crystal	space group	case	observed	functional	remark	result
PbCdSSe	R3m	-1.5% biaxial strain in the (0001) plane	-	LAK	-	orientationally averaged effective hole mass (harmonic average) 0.539 mₑ
Cd2SSe	#156	(0001) plane strained biaxially by -2.4%	-	PBE+D3(BJ)	-	strain energy 9.593 meV/atom; mean in-plane stress σ_∥ (positive = tensile) -2.057 GPa
Nb2S3Se	-	sheet, +1.2% biaxial strain in its plane	-	DFT (PBEsol)	-	density of states within about 0.2 eV of the Fermi energy 0.835 states/eV per atom; strain energy 3.431 meV/atom; mean normal membrane stress (tension positive) 1.614 N/m
Pb2GeSe3	#164	-	-	PET-OMAD-S (machine-learned potential)	-	heat of formation -0.42 eV/atom
CdGeN2	R3m	on the lattice of CdSiN2	-	PBE+D3(BJ)	doubtful	density of states within about 0.2 eV of the Fermi energy 0.073 states/eV per atom
KCsClI	#123	at a pressure of 1 GPa	-	DFT (PBEsol)	-	CBM effective mass 0.39 mₑ
diantimony trisulfide	-	two-dimensional crystal	-	HSE06@PBE	-	theoretical E_gap 1.76 eV
Ge6TeS2Se3	#8	-	-	HSE06@PBE	-	theoretical smallest valence-to-conduction band gap at the same k-point 0.899 eV
PtOTe	P3m1	-	-	rev-vdW-DF2	-	elastic stiffness coefficient c44 12.42 GPa
cubic scandium(III) fluoride	-	-	bulk modulus 60 GPa (powder, high-pressure diffraction in silicone oil)	DFT (r2SCAN)	-	K_0 94 GPa
Zr4HfN5	#166	-	-	SCAN	doubtful: it includes the strain energy of another functional's geometry	heat of formation -2.00 eV/atom
ZrWN	Cm	-	-	DFT (PBEsol)	-	heat of formation -0.91 eV/atom
SnSiO4	#3	at a pressure of 3 GPa	-	DFT-LDA	-	orientationally averaged effective hole mass (harmonic average) 2.249 mₑ
Sr2HfPbO6	#25	-	-	DFT (r2SCAN)	-	heat of formation -2.78 eV/atom
CrVS4	#187	(0001) plane strained biaxially by +1.5%	-	LDA (VWN)	-	net spin moment 0.00 μB per atom
Pb2SbAuTe5	#156	-	-	DFT (PBE)	doubtful: it includes the strain energy of another functional's geometry	heat of formation -0.14 eV/atom
YPb3	#221	-	volume 27.89 Å³/atom (diffraction)	DFT (r2SCAN)	-	V/N 28.7 A^3/atom
NbTa	#123	-	-	PET-OMat-S (machine-learned potential)	-	V/N 18.6 A^3/atom
ZrTa2NbN4	#65	-	-	SevenNet-l3i5 (machine-learned potential)	-	V/N 11.2 A^3/atom
SbNi2AlO6	#146	+2% (0001) biaxial strain, out-of-plane dimension fixed	-	DFT (PBE)	-	net spin moment 0.00 μB per atom
WMoS2Se2	#187	-	-	vdW-DF	-	V/N 21.5 A^3/atom
NaYBi6	#123	+2.25% axial strain in the [001] direction	-	DFT-LDA	-	density of states within about 0.2 eV of the Fermi energy 0.478 states/eV per atom; strain energy 1.185 meV/atom; σ_uniaxial (tensile > 0) 0.700 GPa
Ba2TiMoO6	P4/mmm	-	-	DFT (PBEsol)	-	lattice parameter a 3.990 Å; c lattice constant 8.055 Å; ρ 6.663 g/cm^3; mean nearest-neighbor separation 2.156 Å; shortest Ti–X distance (X in the first shell) 1.995 Å; maximum first-shell Ti–neighbour separation r_max 2.000 Å
FeNi9	P-6m2	-	Fe0.1Ni0.9 (alloy, Fm-3m): saturation moment per atom 0.868 μB (5 K, SQUID magnetometry)	revPBE	-	net spin moment 0.87 μB per atom